Computed values

We ran PBEsol on GaFrO2 in I-42d, no. 122 (-3.6% (001) biaxial strain, out-of-plane dimension fixed) (remark: without LO-TO splitting) and found that its highest zone-center phonon frequency is 840 cm⁻¹.
We ran PET-MAD-S 1.6 (machine-learned potential) on BaAsF in Cmcm, no. 63 (+2% (001) biaxial strain, out-of-plane dimension fixed) (remark: without LO-TO splitting) and found that its highest zone-center phonon frequency is 231 cm⁻¹.
When GaRhS in Pmn2_1, no. 31 is calculated with r2SCAN (remark: without LO-TO splitting), the highest zone-center phonon frequency is 399 cm⁻¹.
When GeSbAs2 in Cm is calculated with PET-OMAD-S (machine-learned potential) (remark: without LO-TO splitting), the highest zone-center phonon frequency is 203 cm⁻¹.
When BiTlK2I4Br2 in P1, no. 1 is calculated with r2SCAN (remark: without LO-TO splitting), the highest zone-center phonon frequency is 129 cm⁻¹.
When tetragonal SiS2 in I-42d, no. 122 ((001) in-plane biaxial strain of -1.6%) is calculated with r2SCAN (remark: without LO-TO splitting), the highest zone-center phonon frequency is 546 cm⁻¹. Measurements on unstrained SiS2 (bulk chain structure of edge-sharing tetrahedra, Ibam) find a highest zone-centre phonon of 630 cm⁻¹ (Raman).
We ran r2SCAN on ZrHf3C4 in Pmmm, no. 47 (remark: without LO-TO splitting) and found that its highest zone-center phonon frequency is 669 cm⁻¹.
When PdSrH6 in R-3m, no. 166 (-1.5% uniaxial deformation along [0001]) is calculated with PBEsol (remark: without LO-TO splitting), the highest zone-center phonon frequency is 1972 cm⁻¹.
We ran PET-OMAD-S+D3(BJ) (machine-learned potential) on GeCl3 in R-3, no. 148 (with the lattice vectors of SiCl3) (remark: without LO-TO splitting) and found that its highest zone-center phonon frequency is 424 cm⁻¹.
When MnVCo6In4 in C2/m is calculated with SevenNet-0 (machine-learned potential) (remark: without LO-TO splitting), the highest zone-center phonon frequency is 270 cm⁻¹.
We ran PET-MAD-S 1.6 (machine-learned potential) on Fr2AuScBr2Cl4 in I4/mmm (remark: without LO-TO splitting) and found that its highest zone-center phonon frequency is 311 cm⁻¹.
When YCoAl2 in Cmcm (+1.5% uniaxial strain along [100], other dimensions held) is calculated with PBEsol (remark: without LO-TO splitting), the highest zone-center phonon frequency is 343 cm⁻¹.
We ran optPBE-vdW on Au2BaSi2 in I4/mmm, no. 139 (remark: without LO-TO splitting) and found that its highest zone-center phonon frequency is 293 cm⁻¹.
When GeTe2 in P2_1/c, no. 14 (pressure: 6 GPa) is calculated with r²SCAN+D3(BJ) (remark: without LO-TO splitting), the highest zone-center phonon frequency is 250 cm⁻¹.
We ran PBEsol on Zn2Cu4Si2Se5S3 in P1, no. 1 (+2.25% shear, axes [001] and [100]) (remark: without LO-TO splitting) and found that its highest zone-center phonon frequency is 473 cm⁻¹.
When In2Cd3O6 in R3m, no. 160 is calculated with PBEsol (remark: without LO-TO splitting), the highest zone-center phonon frequency is 574 cm⁻¹.
We ran PBEsol on Al3GaP3Sb in P3m1, no. 156 (remark: without LO-TO splitting) and found that its highest zone-center phonon frequency is 434 cm⁻¹.
When Sc3GaAlN5 in I4mm (on the lattice of Sc3InAlN5) is calculated with r2SCAN (remark: without LO-TO splitting), the highest zone-center phonon frequency is 738 cm⁻¹.
We ran LDA on InHCl in I4/mmm (at 4 GPa) (remark: without LO-TO splitting) and found that its highest zone-center phonon frequency is 3923 cm⁻¹.
When phi-AgIn2 in I4/mcm is calculated with HSE06 (remark: without LO-TO splitting), the highest zone-center phonon frequency is 175 cm⁻¹.
We ran r2SCAN on HgNiYGe2 in I-4m2, no. 119 ((001) in-plane biaxial strain of +1.5%) (remark: without LO-TO splitting) and found that its highest zone-center phonon frequency is 272 cm⁻¹.
When PbRhTiLi in F-43m, no. 216 (-0.5% uniaxial deformation along [001]) is calculated with PBEsol (remark: without LO-TO splitting), the highest zone-center phonon frequency is 388 cm⁻¹.
We ran PBEsol on Al4BAs3Sb2 in R3m, no. 160 (pressure: 1 GPa) (remark: without LO-TO splitting) and found that its highest zone-center phonon frequency is 607 cm⁻¹.
When VNb2TaC4 in P3m1, no. 156 (with the lattice vectors of TaNb2SiC4) is calculated with r2SCAN (remark: without LO-TO splitting), the highest zone-center phonon frequency is 670 cm⁻¹.